Simulation summary

MACE-MPA-0 (machine-learned potential) predicts that tetragonal FePt<sub>2</sub> in I4/mmm, tetragonal has a mean atomic volume of 15 Å³ per atom.
HISS predicts that a (110)-oriented surface of monoclinic AgAsO<sub>3</sub> in C2/m, monoclinic (film thickness 16.3 Å) has a calculated minimum vertical band gap of 2.986 eV.
GGA-PBEsol gives a (100)-oriented surface of monoclinic SrCa<sub>2</sub>Cu<sub>9</sub> in C2/m, monoclinic (film thickness 8.4 Å) a surface formation energy of 1.0 J/m².
GLLB-SC gives Sn substituting for Si in chalcopyrite ZnSiP2 in I-42d (1 in 8) a calculated maximum gap around the Fermi energy of 2.252 eV and a calculated E<sub>gap</sub> (HOMO-LUMO) of 2.252 eV. As measured, ZnSiP2 (chalcopyrite, I-42d) has a band gap of 2.1 eV (earlier experiments on single crystals).
GGA-PBEsol gives orthorhombic ScInN<sub>2</sub> in Pmma, orthorhombic a lowest Γ-point phonon frequency excluding acoustic modes (imaginary reported as negative) of 105.0 cm^-1.
r2SCAN+SOC gives S<sub>i</sub><sup>×</sup> in rhombohedral Cd<sub>7</sub>ZnS<sub>7</sub>Te in R3m, rhombohedral (48 atoms per supercell, pure elements as reference) (remark: doubtful: it includes the strain energy of another functional's geometry) an E<sub>f</sub> of 0.7 eV.
PET-MAD-S 1.6 (machine-learned potential) predicts that monoclinic Pd<sub>8</sub>AgTe<sub>2</sub> in C2/m, monoclinic has a mean atomic volume of 17 Å³ per atom.
r2SCAN+SOC predicts that a (100)-oriented surface of tetragonal MgY<sub>4</sub>Te<sub>5</sub> in I4/m, tetragonal (film thickness 9.6 Å) has a D(E) averaged from about 0.2 eV below to about 0.2 eV above E<sub>F</sub> of 0.505 states/eV per atom.
HSE predicts that a (110)-oriented surface of tetragonal InGaAsSb in P4mm, tetragonal (film thickness 13.4 Å) has an E<sub>vac</sub> − E<sub>F</sub> of 4.3 eV.
HSE gives a (10-10)-oriented surface of hexagonal Al<sub>2</sub>C in P6<sub>3</sub>/mmc, hexagonal (film thickness 13.5 Å) an E<sub>vac</sub> − E<sub>VBM</sub> of 3.5 eV.
HSE predicts that triclinic CaSbO<sub>4</sub> in P-1, triclinic has a lattice constant a of 5.213 Å, a b-axis length of 5.559 Å and a lattice parameter c of 6.220 Å.
PBEsol+U gives Ga<sub>Mg</sub> (site 2 of 2) in orthorhombic magnesium orthovanadate in Cmce, orthorhombic (1/6 substitution) a cell spin magnetic moment of 1 μ_B and a max. atomic spin moment m<sub>s</sub> of 0.520 μ_B.
SCAN+rVV10 gives Sn3SiSe6O2 in C222 a D(E) averaged from about 0.4 eV below to about 0.4 eV above E<sub>F</sub> of 0.221 states/eV per atom.
GGA-PBEsol gives the (001) surface of CoPt5Ni6 in Immm (5.6 Å film) a surface formation energy of 2.3 J/m².
DFT-LDA gives Zr2RuRh in Amm2 a D(E) averaged from about 0.4 eV below to about 0.4 eV above E<sub>F</sub> of 0.527 states/eV per atom.
DFT-LDA gives a (001) film of IrPt (about 8 Å thick, with Ni for the outermost Ir) a D(E) averaged from about 0.2 eV below to about 0.2 eV above E<sub>F</sub> of 1.612 states/eV per atom.
mBEEF gives the (0001) surface of Au2In3 in P63/mmc (13.2 Å film) a surface formation energy of 0.6 J/m².
PET-OMat-S (machine-learned potential) predicts that monoclinic Si<sub>2</sub>CSn in P2/m, monoclinic has a bulk modulus B of 76 GPa.
HSE gives the (101) surface of Hf5Ru4In in P4/mmm (9.4 Å film) an E<sub>vac</sub> − E<sub>F</sub> of 3.6 eV.
optPBE-vdW predicts that V<sub>Pt</sub><sup>×</sup> in orthorhombic Fe<sub>2</sub>Co<sub>2</sub>PtNi<sub>3</sub> in Pmm2, orthorhombic (32-atom simulation cell) has a D(E) averaged from about 0.4 eV below to about 0.4 eV above E<sub>F</sub> of 0.918 states/eV per atom, a spin polarisation of the electronic states near the Fermi level of -51.37 %, a cell spin magnetic moment of 43.87 μ_B and a max. atomic spin moment m<sub>s</sub> of 2.901 μ_B.
DFT-LDA predicts that hexagonal MgYCu in P-62m, hexagonal has a D(E) averaged from about 0.4 eV below to about 0.4 eV above E<sub>F</sub> of 0.865 states/eV per atom.
r²SCAN predicts that a (110)-oriented surface of orthorhombic La<sub>2</sub>CoPtGe<sub>4</sub> in Amm2, orthorhombic (film thickness 6.1 Å) has a surface formation energy of 1.2 J/m².
HSE predicts that tetragonal Cs<sub>2</sub>RbTcO<sub>4</sub> in I-42m, tetragonal has a mean atomic volume of 24 Å³ per atom.
HSE predicts that V<sub>C</sub><sup>×</sup> in orthorhombic GeSi<sub>6</sub>C in Pmm2, orthorhombic (32 atoms per supercell, pure elements as reference) (remark: doubtful: it includes the strain energy of another functional's geometry) has an E<sub>f</sub> of 0.8 eV.